[GGA-PBEsol] sinoite (Si₂N₂O), -3% (010) biaxial strain: calculated lowest direct band-gap energy E_dir = 5.438 eV
[MACE-MPA-0 (machine-learned potential)] ordered Sn₀.₅Ge₀.₅C₃ (P4̄2m, tetragonal), P = 6 GPa (remark: doubtful: it relaxed to a cell whose proportions differ from the given one's by over 8%): average volume per atom = 9.3 Å³/atom
[PET-OMat-S (machine-learned potential)] Ru-Ni-Al compound RuNiAl₂ (P4/mmm, tetragonal), +0.8% uniaxial strain parallel to [001]: E_strained − E_unstrained = 0.611 meV atom⁻¹, uniaxial stress (tension positive) = 1.809 GPa
[r2SCAN+rVV10] cubic PbTiO₃: reciprocal of the direction-averaged inverse hole effective mass = 0.440 m0
[GGA-PBEsol] rutile HfO2 (P42/mnm), +2% uniaxial strain along [110]: ⟨ε_⊥⟩ = -0.255 %
[GGA-PBE] TaNbC (tantalum niobium carbide) (P2/m, monoclinic): volumetric mass density = 11.24 g/cm^3, average nearest-neighbor distance ⟨d_NN⟩ = 2.195 Å, a-axis length = 4.973 Å, cell parameter along the b axis = 3.130 Å, unit-cell edge length c = 10.85 Å, interaxial angle β in the conventional cell = 90.03 °
[GW (G₀W₀@LDA)] ordered W₀.₅Mo₀.₅S₀.₅Se₁.₅ (P3m1, trigonal) (remark: doubtful): calculated electronic band gap = 1.20 eV
[LDA (VWN)] Ti₂CN (P4/mmm, tetragonal), +2% (001) biaxial strain: calculated electronic band gap = 0.00 eV
[GW (G₀W₀@PBE)] cubic perovskite CsMgF₃: calculated electronic band gap = 10.54 eV
[PET-OMat-S+D3(BJ) (machine-learned potential)] Cs5SrCaP3 (I-4m2): lowest zone-center optical phonon frequency (negative if imaginary) = 35.13 cm⁻¹
[AM05] ordered Sn₀.₂₅Si₀.₂₅Ge₀.₅ (P3m1, trigonal), +1.5% uniaxial strain parallel to [11̄00]: calculated electronic band gap = 0.00 eV
[PET-MAD-S 1.6 (machine-learned potential)] cubic SrTiO₃: average volume per atom = 11.9 Å³/atom [measured: volume 11.85 Å³/atom (diffraction)]
[PBE+D3(BJ)] NbW3S7Se (Cm), +2% uniaxial strain along [100]: a-axis length = 25.28 Å, cell parameter along the b axis = 3.206 Å, unit-cell edge length c = 5.557 Å, volumetric mass density = 7.193 g/cm^3, average nearest-neighbor distance ⟨d_NN⟩ = 2.424 Å, min. W–1NN distance = 2.406 Å
[DFT-LDA] Sr2ZnN2 (I4/mmm), -1% biaxial strain in the (100) plane: E_strained − E_unstrained = 2.143 meV atom⁻¹, mean in-plane stress σ_∥ (positive = tensile) = -1.938 GPa
[GGA-PBE] Mo-Ru-Al compound MoRu₂Al (Fm3̄m, cubic): density of electronic states g(E) within roughly 0.2 eV on either side of the Fermi level = 0.968 states/eV per atom, Fermi-surface average of v_F = 2.399 10⁵ m/s, Voigt–Reuss–Hill shear modulus = 85.24 GPa, Hill-averaged Young's modulus = 229.1 GPa, elastic tensor component C11 = 323.4 GPa, elastic tensor component C12 = 205.1 GPa
[GGA-PBEsol] In5GaNAs5 (Cm): a-axis length = 15.29 Å, cell parameter along the b axis = 4.135 Å, unit-cell edge length c = 9.738 Å, volumetric mass density = 5.781 g/cm^3, average nearest-neighbor distance ⟨d_NN⟩ = 2.420 Å, interaxial angle β in the conventional cell = 105.5 °
[GGA-PBE] Cu₄NBr (P4̄3m, cubic): electron band mass = 0.48 m0
[GGA-PBEsol] Li₂SrCdSb₂ (lithium strontium cadmium antimonide) (Pmc2₁, orthorhombic): electron band mass = 0.11 m0
[GGA-PBEsol] CrSBr (Pmmn): net magnetic moment μ = 1.00 Bohr magnetons per atom [measured: saturation moment per atom 0.9167 μB (orthorhombic layered van der Waals, single crystal, in a saturating field, magnetization)]
[PET-MAD-S 1.6 (machine-learned potential)] GaIn₂P₃ (gallium indium phosphide) (Cmcm, orthorhombic) (remark: without LO-TO splitting): top zone-centre optical mode = 345 cm⁻¹
[DFT-LDA] Na₂MnGeS₄ (I4̄2m, tetragonal), under biaxial strain of -3.6% in the (110) plane, other dimensions fixed: net magnetic moment μ = 0.00 Bohr magnetons per atom
[PW91] TiGeO₄ (Pmmm, orthorhombic), -2% uniaxial strain parallel to [100]: calculated lowest direct band-gap energy E_dir = 1.443 eV
[GGA-PBEsol] Pb₂TiSnO₆ (lead titanium tin oxide) (Pmm2, orthorhombic), under biaxial strain of +1.5% in the (001) plane, other dimensions fixed: reciprocal of the direction-averaged inverse hole effective mass = 0.620 m0, E_strained − E_unstrained = 5.501 meV atom⁻¹, mean in-plane stress σ_∥ (positive = tensile) = 4.731 GPa
[GGA-PBEsol] antiperovskite Sc₃SnC: formation energy = -0.86 eV per atom